Calculated properties

MACE-MPA-0 (machine-learned potential) predicts that HfSi6C7 (R3m) (remark: without LO-TO splitting) has a highest zone-center phonon of 852 cm-1.
r²SCAN predicts that hexagonal LaIr3Si2 (P6/mmm, hexagonal) (under 2.5 GPa) has a density of states within about 0.2 eV of the Fermi level of 0.233 states/eV per atom.
LAK gives monoclinic FeCoB (Cm, monoclinic) a theoretical band gap of 0.00 eV.
Measurements on unstrained SrMnO3 (4H hexagonal, P63/mmc) find a = 5.443, c = 9.07 Å (powder, diffraction). PBEsol gives 4H-SrMnO3 (ε_[1-100] = +1.6%, uniaxial) (remark: not the ground state) a lattice constant a of 5.482 Å, a lattice constant c of 9.034 Å, a density of 5.440 g/cm³, a mean distance to the nearest neighbour of 2.047 Å, a shortest distance from Sr to its first shell of neighbours of 2.699 Å and a longest distance from Sr to its first shell of neighbours of 2.854 Å.
r²SCAN predicts that Ti3CN2 (C2/m) has a volume of 9.7 Å³/atom.
HSE06@PBE predicts that trigonal MgZnSe2 (P3m1, trigonal) has a theoretical smallest direct gap of 2.471 eV.
PBE gives orthorhombic TaNb3C4 (Cmmm, orthorhombic) ((001)-plane biaxial strain: -1%) a density of states within about 0.2 eV of the Fermi level of 0.341 states/eV per atom, an energy relative to the unstrained cell of 4.813 meV/atom and a mean in-plane stress, positive in tension of -6.795 GPa.
In experiments on unstrained Al2O3 (Pna21), the volume is 9.03 Å³/atom (diffraction). PBE predicts that orthorhombic Al2O3 (Pna21, orthorhombic) ((010)-plane biaxial strain: -2.4%) has a volume of 9.0 Å³/atom.
PBE gives tetragonal CdMg3O4 (P-4m2, tetragonal) (remark: doubtful) a hole mass (harmonic mean over directions) of 1.221 m_e.
PBEsol predicts that rhombohedral ZnSiN2 (R3m, rhombohedral) has a bulk modulus of 185 GPa.
PBEsol predicts that hcp Cu ((11-20)-plane biaxial strain: +2.4%) has a strain normal to the (11-20) plane of -2.172 %.
PET-OMAD-S (machine-learned potential) predicts that layered LiCoO2 (R-3m) (+1.5% uniaxial strain along [0001]) has a lowest optical phonon at the zone centre (negative if imaginary) of 229.5 cm⁻¹.
In experiments on CuInO2 (R-3m), the volume is 13.60 Å³/atom (diffraction). LDA gives delafossite CuInO2 (R-3m) a volume of 13.4 Å³/atom.
In the lab, Pt (Fm-3m) shows a bulk modulus of 288.4 GPa (extrapolated to 0 K). LDA gives face-centered cubic Pt a bulk modulus of 318 GPa.
HSEsol predicts that rhombohedral SbNiO3 (R3, rhombohedral) has a theoretical band gap of 2.54 eV.
revPBE predicts that orthorhombic Mg2CdZn3O6 (Pmmm, orthorhombic) ((001)-plane biaxial strain: -0.8%) has a theoretical smallest direct gap of 1.629 eV.
PBE+D3(BJ) predicts that ScBi2SbTe6 (R3m) (+2.4% biaxial strain in the (0001) plane) has a theoretical band gap of 0.31 eV.
PBEsol+D3 gives Ag5In4Sn (Cm) a density of states within about 0.2 eV of the Fermi level of 0.340 states/eV per atom.
PBE predicts that trigonal HfTiSi2C4 (P3m1, trigonal) ((0001)-plane biaxial strain: -3%) has an energy relative to the unstrained cell of 28.34 meV/atom and a mean in-plane stress, positive in tension of -12.29 GPa.
PBEsol gives CuCoNi (I4mm) a volume of 10.7 Å³/atom.
PBE gives a sheet of MoCl3 (+1.2% biaxial strain in its plane) an electron affinity of 4.78 eV.
HSE06 gives monoclinic SnPtSe4 (P21/m, monoclinic) (remark: doubtful: the step to a band edge, which was taken from another method's bands, may not hold here) a theoretical band gap of 0.30 eV.
SevenNet-l3i5 (machine-learned potential) predicts that cubic InBSeF4 (F-43m, cubic) has a formation energy of -1.94 eV/atom.
r²SCAN predicts that tetragonal Sr2BiTaO6 (P4/mmm, tetragonal) (remark: doubtful: it includes the strain energy of another functional's geometry) has a formation energy of -2.54 eV/atom.